Benchmark for C5H12F5N2P (Cc)

Volume
- calculated, r²SCAN+rVV10: 8.35 Å³/atom
- lab: 9.04 Å³/atom (173 K, diffraction)